Simulation summary

| Crystal | Space group | Case | Theory | Remark | Result | expt. |
|---|---|---|---|---|---|---|
| calcite-type ScBO3 | R-3c, #167 | ε_biax = -1% in the (11-20) plane | GGA-PBE | - | volume 10 Å³ per atom | unstrained ScBO3 (R-3c): volume 9.93 Å³/atom (diffraction) |
| Al1 La1 O3 | I4/mcm, #140 | ε_biax = +1% in the (001) plane | GGA-PBE | - | lattice constant a 5.441 Å; lattice constant c 7.614 Å; density 6.302 g/cm³; mean distance to the nearest neighbour 2.044 Å; shortest distance from Al to its first shell of neighbours 1.903 Å; longest distance from Al to its first shell of neighbours 1.940 Å | unstrained Al1 La1 O3 (rhombohedral perovskite, R-3c): density 6.51 g/cm³ |
| S1 Se1 Zn2 | - | two-dimensional crystal | GGA-PBEsol | doubtful | work function 4.9 eV | - |
| C2 Ti1 W1 | P-6m2, #187 | - | SCAN | doubtful | density of states within about 0.2 eV of the Fermi level 0.363 states/eV per atom | - |
| ZrSnS4 | P2/m | - | r2SCAN+rVV10 | doubtful: the gap is so narrow that the bands may be inverted | hole mass (harmonic mean over directions) 0.643 m_e | - |
| Cd2 S1 Se1 | P-4m2, #115 | - | GGA-PBEsol | - | volume 26 Å³ per atom | - |
| FeCoNi2B4 | Pm | -2.4% uniaxial strain along [100] | GGA-PBE | - | lattice constant a 3.832 Å; lattice constant b 3.017 Å; lattice constant c 5.439 Å; density 7.275 g/cm³; mean distance to the nearest neighbour 1.937 Å; shortest distance from B to its first shell of neighbours 1.787 Å | - |
| K2TaNbSe6 | P4/mmm | - | LDA | - | density of states within about 0.2 eV of the Fermi level 0.441 states/eV per atom; shear modulus (Hill average) 31.92 GPa; Young's modulus (Hill average) 83.98 GPa; elastic constant C11 148.9 GPa; elastic constant C12 39.31 GPa; elastic constant C13 39.46 GPa | - |
| Al1 C4 Si1 Ti6 | P-6m2, #187 | ε_biax = -2.25% in the (0001) plane | GGA-PBEsol | doubtful | energy relative to the unstrained cell 16.82 meV/atom | - |
| Cd1 Ga4 Se8 Zn1 | C2, #5 | - | PET-OMat-S+D3(BJ) (machine-learned potential) | - | energy of formation -0.6 eV per atom | - |
| CoF2 | P42/mnm | +1.6% biaxial strain in the (001) plane, other dimensions held | GGA-PBEsol | - | net moment 1.0 μB per atom | - |
| Co1 Pd1 Ru1 Si6 | I4mm, #107 | - | MACE-MPA-0 (machine-learned potential) | - | volume 15 Å³ per atom | - |
| Ta3Mo2VC6 | Pm | -1.5% biaxial strain in the (100) plane | GGA-PBE | - | volume 10 Å³ per atom | - |
| O3 Sn1 Zn1 | C2/m, #12 | at 6 GPa | GGA-PBE | - | calculated smallest direct gap 0.884 eV | O3 Sn1 Zn1 (R-3) at ambient pressure: band gap 3.7 eV (powder, optical absorption) |
| O4 Ti1 Zr1 | Pnc2, #30 | - | GGA-PBEsol | doubtful | hole mass (harmonic mean over directions) 2.915 m_e | - |
| Se | P3121 | +2% biaxial strain in the (0001) plane, other dimensions held | PBE+D3(BJ) | - | energy relative to the unstrained cell 2.241 meV/atom; mean in-plane stress, positive in tension 0.786 GPa | - |
| Ba5Co17Si8 | Amm2 | - | GGA-PBE | - | volume 16 Å³ per atom | - |
| CuAl3 | C2/m | - | r²SCAN | - | lattice constant a 8.991 Å; lattice constant b 2.795 Å; lattice constant c 4.753 Å; density 4.093 g/cm³; mean distance to the nearest neighbour 2.661 Å; β of the conventional cell 101.0 ° | - |
| Ge2 S2 Se1 Sn2 Te1 | Pm, #6 | Pm site ordering, fraction of unlike pairs = 44% | GGA-PBEsol | - | volume 24 Å³ per atom | - |
| 2H-NbSe2 | P63/mmc | -0.5% biaxial strain in the (0001) plane | PBE+D3(BJ) | - | volume 20 Å³ per atom | unstrained NbSe2 (P63/mmc): volume 21.44 Å³/atom (diffraction) |
| Al1 Ga2 In3 P6 | Cm, #8 | ε_biax = +0.75% in the (001) plane | HSE06@PBE | - | calculated band gap 1.9 eV | - |
| rutile TiO2 | P42/mnm | - | GGA-PBE | doubtful | lowest optical phonon at the zone centre (negative if imaginary) -104.4 cm⁻¹ | - |
| W2SeTe3 | P3m1 | at 4.5 GPa | HSE06@PBE | - | calculated smallest direct gap 1.400 eV | - |
| Al2 As2 In1 Sb1 | P3m1, #156 | - | vdW-DF-cx | doubtful: the gap is so narrow that the bands may be inverted | hole mass (harmonic mean over directions) 0.108 m_e | - |
| Fe1 Mg2 O6 V1 | P4/mmm, #123 | - | GGA-PBEsol | - | energy of formation -1.9 eV per atom | - |
| Mn3O4 | I41/amd | - | HSE06 | not the ground state | largest spin moment on one atom 4.007 μB | ordered moment 3.64 μB (hausmannite, for Mn, 4.7 K, octahedral B site) |
| Hg4 Sc1 Y3 | Im-3m, #229 | - | GGA-PBE | without LO-TO splitting | top optical phonon 156 cm⁻¹ | - |
| L12 NiPd3 | - | same cell size and shape as Al3Ni | LAK | - | calculated band gap 0.0 eV | - |
| Cs1 I2 Rb1 | P-3m1, #164 | - | GGA-PBE | - | elastic constant C13 6.48 GPa; elastic constant C33 23.98 GPa; elastic constant C44 5.94 GPa | - |
| S1 Se1 W1 | P-6m2, #187 | -0.75% [11-20] uniaxial strain | GFN1-xTB (tight binding) | - | hole mass (harmonic mean over directions) 0.735 m_e; energy relative to the unstrained cell 0.604 meV/atom; uniaxial stress, positive in tension -1.455 GPa | - |
| h-BN | P63/mmc, #194 | biaxially strained by +2% in the (0001) plane, cell otherwise fixed | non-SCC DFTB+LJ (tight binding) | doubtful | hole mass (harmonic mean over directions) 1.032 m_e | - |
| Ge1 O8 Si2 Zr1 | C2, #5 | C2 site ordering, fraction of unlike pairs = 50% | MACE-MPA-0+D3(BJ) (machine-learned potential) | - | energy of formation -2.7 eV per atom | - |